Calculated properties

WC run on CuTlS2 (#115) finished: V/N = 22.3 Å³ per atom [expt.: CuTlS2 (I-42d): volume 21.87 Å³/atom (diffraction)]
rSCAN run on SrPtGe3 (#107) finished: N(E) within ~0.2 eV of E_F = 0.319 states/eV per atom
HSE06 run on CaCo2Sn2 (#139) finished: N(E) within ~0.2 eV of E_F = 0.255 states/eV per atom
BEEF-vdW run on LaAu (#194) finished: V/N = 31.5 Å³ per atom
LDA run on Pb2Sn2Se3Te (#99) (remark: doubtful: it includes the strain energy of another functional's geometry) finished: formation energy = -0.38 eV atom⁻¹
MACE-MPA-0 (machine-learned potential) run on SrVCoP2 (#119) (remark: without LO-TO splitting) finished: top zone-centre optical mode = 350 cm⁻¹
SevenNet-0 (machine-learned potential) run on Li3AsO4 (P-43n) finished: longitudinal acoustic velocity (polycrystalline average) = 5.952 km/s, aggregate shear-wave velocity V_S = 3.378 km/s, Θ_D (elastic) = 506.1 K
LDA run on AgIn6Bi (#123) finished: N(E) within ~0.2 eV of E_F = 0.435 states/eV per atom